Formula, Space group, Case, Theory, Remark, Result, expt.
CuMnSb, I-4m2, +3% uniaxial strain along [110], GGA-PBEsol, -, unit cell dimension a 4.278 angstrom; c 5.882 angstrom; calculated density 7.418 g/cc; mean nearest-neighbour (NN) spacing 2.596 angstrom; shortest Cu nearest-neighbour distance 2.596 angstrom; d_max from Cu to its first coordination shell 2.596 angstrom, -
InGaO3, R32, -, DFT-LDA, -, calculated minimum vertical band gap 1.427 eV, "InGaO3 (β-Ga2O3 type, C2/m): band gap 3.3 eV (approximate)"
zinc chloride, -, "2D sheet, in the NiCl2 lattice", GGA-PBE, -, calculated minimum vertical band gap 4.605 eV, -
wurtzite cadmium selenide, P6_3mc, -, r²SCAN, -, volume 29 Å³/atom, volume 28.05 Å³/atom (diffraction)
Ba2 O6 Ti1 Zr1, P4/mmm, -, r²SCAN, -, unit cell dimension a 4.120 angstrom; c 8.170 angstrom; calculated density 6.104 g/cc; mean nearest-neighbour (NN) spacing 2.182 angstrom, -
zinc selenide, -, -, GGA-PBE, -, formation energy per atom -0.7 eV atom⁻¹, formation enthalpy -163.2 kJ/mol (298 K)
barium indium niobate, P4/mmm, (001) plane strained biaxially by +1%, SevenNet-l3i5 (machine-learned potential), -, lowest zone-center optical phonon frequency (negative if imaginary) -252.0 cm^-1, -
Ba1 N2 Ni2 O8, R-3, -, GGA-PBEsol, -, calculated electronic band gap 1.2 eV, -
Fe2 Hg1 O8 P2, Fddd, -, PBE+U, -, formation energy per atom -2.1 eV atom⁻¹, -
As5 Ga1 In5 N1, Cm, -, DFT-LDA, -, volume 24 Å³/atom, -
HfSTe, -, "sheet, on the lattice of MoSTe", GGA-PBE, doubtful, workfunction 5.2 eV, -
In2 P1 Sb1, P-4m2, -, GGA-PBE, -, incompressibility 46 GPa, -